IrIn2 (Fm-3m) by vdW-DF-C09 => mean atomic volume 21.5 Å³/atom
ordered Cd0.5Mg0.5S0.75Se0.25 (Pmm2, No. 25) by WC (remark: without LO-TO splitting) => highest optical phonon frequency at Γ 374 cm^-1
TaWMoAs3 (R3), on the lattice of TaWMoP3 by PET-OMat-S (machine-learned potential) => lowest optical phonon frequency at Γ (imaginary shown as negative) 136.8 cm^-1
Cu4HgO5 (I4/m, No. 87) by DFT-PBEsol => near-Fermi-level density of states (DOS, window half-width ≈ 0.2 eV) 0.661 states/eV per atom, G_VRH 24.35 GPa, VRH Young's modulus 68.50 GPa, c11 134.8 GPa, c12 103.9 GPa, c13 157.5 GPa
ZnO (zinc oxide) (P3m1, No. 156), +2.4% biaxial (0001) strain at constant perpendicular cell length by DFT-HSE06 => calculated direct band gap 2.314 eV, E(ε) − E(0) 13.76 meV atom⁻¹, average in-plane stress (tensile positive) 7.339 GPa; vs observed: unstrained ZnO (wurtzite, P63mc): band gap = 3.2 eV
Sr2YLuAg2Se6 (Cm, No. 8) by AM05 (remark: doubtful: it includes the strain energy of another functional's geometry) => formation energy per atom -1.55 eV atom⁻¹
Ti4ZnCoN2 (Amm2, No. 38), (010) in-plane biaxial strain of +1.2% by DFT-r2SCAN => mean atomic volume 12.2 Å³/atom
Co2HfGa (P4/mmm, No. 123), (001) in-plane biaxial strain of +1.5% by PBEsol+DMFT => maximum long-time d-shell magnetic moment in the paramagnetic phase 0.233 Bohr magnetons, maximum short-time (τ = 0) d-shell moment 1.423 Bohr magnetons, effective mass enhancement 1.414
CaAg2 (Imma, No. 74), (010) in-plane biaxial strain of +3% by HISS (remark: without LO-TO splitting) => highest optical phonon frequency at Γ 187 cm^-1
CsKPbF6 (P3m1, No. 156) by PBEsol+D3 => calculated band-gap energy 3.72 eV
BiSbSeTe2 (C2/m, No. 12) by HSE06+D3(BJ) => calculated direct band gap 0.234 eV
wolframite-type indium vanadate, (100) in-plane biaxial strain of -1.5% by HSE12s => calculated direct band gap 3.435 eV
K2Li4PSb (Pmm2) by DFT-HSE06 (remark: without LO-TO splitting) => highest optical phonon frequency at Γ 458 cm^-1
HfTiOS (R3m, No. 160) by r2SCAN+rVV10 => formation energy per atom -2.03 eV atom⁻¹
In2AlN3 (P3m1), at 10 GPa by DFT-PBEsol => lowest optical phonon frequency at Γ (imaginary shown as negative) 61.43 cm^-1, average κL at 300 K 65.59 W m⁻¹ K⁻¹, κL perpendicular to c at 300 K 74.71 W m⁻¹ K⁻¹, lattice contribution to the c-axis thermal conductivity at 300 K 47.35 W m⁻¹ K⁻¹, average κL at 300 K (isotopically pure) 66.00 W m⁻¹ K⁻¹
Nb2MoAlC2 (P6_3mc, No. 186) by DFT-r2SCAN => lattice parameter a 3.085 Å, unit-cell parameter c 18.98 Å, ρ_calc 7.065 g/cm³, ⟨dNN⟩ 2.269 Å
ordered LaPtSb0.25As0.75 (Imm2, No. 44) by r2SCAN-L => near-Fermi-level density of states (DOS, window half-width ≈ 0.4 eV) 0.378 states/eV per atom
rhombohedral lanthanum aluminate (R-3c, No. 167), +2.25% shear, axes [1-100] and [11-20] by DFT-PBEsol => calculated band-gap energy 3.65 eV; vs observed: unstrained LaAlO3 (R-3c): band gap = 5.6 eV (single crystal, optical measurement)
TiNbVW (F-43m), at 3 GPa by OFR2 => near-Fermi-level density of states (DOS, window half-width ≈ 0.2 eV) 1.634 states/eV per atom, average band velocity magnitude at EF 3.831 10⁵ m/s
Ti2CN (Cmc2_1, No. 36) by PET-OMAD-S (machine-learned potential) => mean atomic volume 9.9 Å³/atom
ordered ZnS0.25Se0.25Te0.5 (R3m, No. 160) by Stillinger-Weber (force field) => G_VRH 34.04 GPa, VRH Young's modulus 90.18 GPa, c11 154.3 GPa, c12 73.75 GPa, c13 53.01 GPa, c33 116.8 GPa
ordered Cd0.4Zn0.6S0.4Se0.6 (R3m, No. 160), (11-20) in-plane biaxial strain of +2% by r2SCAN+D4 => E(ε) − E(0) 6.516 meV atom⁻¹, average in-plane stress (tensile positive) 2.209 GPa
Cu2ZnY2Se5 (Cm), on the lattice of Cu2ZnIn2Se5 by r2SCANh => calculated direct band gap 1.674 eV
MgNbVO2F8 (Cm, No. 8) by SCAN (remark: doubtful: it includes the strain energy of another functional's geometry) => formation energy per atom -3.25 eV atom⁻¹
ordered In0.5Ga0.5Sb0.5As0.5 (Pmc2_1, No. 26) by DFT-PBEsol => formation energy per atom -0.12 eV atom⁻¹
Ra2ScBiO6 (Fm-3m) by DFT-r2SCAN => calculated band-gap energy 2.15 eV
ordered Sr1.5Ca0.5NBr (R-3m, No. 166) by DFT-PBEsol => electron effective mass 0.44 m_e
Ta2WMoN4 (P3m1) by DFT (LDA) => near-Fermi-level density of states (DOS, window half-width ≈ 0.2 eV) 0.321 states/eV per atom
TaRhAgCu (F-43m, No. 216), using the TaRhCoCu cell parameters by DFT-PBEsol => near-Fermi-level density of states (DOS, window half-width ≈ 0.2 eV) 0.837 states/eV per atom, average band velocity magnitude at EF 2.850 10⁵ m/s
ordered CuIn0.5Ga0.5Se1.5S0.5 (Cm, No. 8) by DFT-PBEsol => mean atomic volume 21.9 Å³/atom
TaNi5 (Cmmm, No. 65) by DFT-PBEsol => near-Fermi-level density of states (DOS, window half-width ≈ 0.2 eV) 0.803 states/eV per atom
ZrSnO4 (I-4m2, No. 119), (001) in-plane biaxial strain of +2.4% by DFT-r2SCAN => lowest optical phonon frequency at Γ (imaginary shown as negative) 141.2 cm^-1, average κL at 300 K 18.87 W m⁻¹ K⁻¹, κL perpendicular to c at 300 K 22.00 W m⁻¹ K⁻¹, average κL at 300 K (isotopically pure) 19.23 W m⁻¹ K⁻¹